Calculated properties

With WC, we obtain for AlFe2Nb [Fm-3m] (at the lattice parameters of VFe2Al) a net moment of 0.00 μB per atom.
Calculations on Cd2CrGe2 [Imm2] with DFT-PBE yield a density of states within about 0.2 eV of the Fermi level of 0.383 states/eV per atom, a spin polarisation near the Fermi level of 19.16 % and a largest spin moment on one atom of 3.521 μB.
Calculations on GdGe2Ru2 [I4/mmm] with DFT-PBEsol yield an energy of formation of -0.66 eV per atom.
Calculations on CSi [R-3m] with SevenNet-l3i5 (machine-learned potential) yield a volume of 11.3 Å³ per atom. Measurements on CSi (R3m) find a volume of 10.34 Å³/atom (diffraction).
With DFT (LDA), we obtain for an atomically thin sheet of BiInSe3 (remark: doubtful) a work function of 6.03 eV.
With PET-OMat-S+D3(BJ) (machine-learned potential), we obtain for SnPt2S6 [P-3m1] (remark: without LO-TO splitting) a top optical phonon of 354 cm⁻¹.
With SevenNet-0 (machine-learned potential), we obtain for O6PbSnTi2 [Fm-3m] a bulk modulus of 171 GPa.
With PET-OMat-S (machine-learned potential), we obtain for CdCs2O6Se2 [R-3m] (under biaxial strain of -1.5% in the (10-10) plane) an energy relative to the unstrained cell of 1.706 meV/atom and a mean in-plane stress, positive in tension of -0.948 GPa.
Calculations on B4CdH16Zn [Cmm2] with DFT-PBEsol yield an energy of formation of -0.02 eV per atom.
Calculations on Re7W3 [P3m1] with MACE-MPA-0 (machine-learned potential) yield an energy of formation of 0.15 eV per atom.
Calculations on GeN4SiZn2 [Pc] (under biaxial strain of +3% in the (010) plane) with HSE06@PBE yield a computed band gap of 3.69 eV.
With HSE06@PBE, we obtain for MoSe2Te2W [P3m1] a computed band gap of 0.63 eV.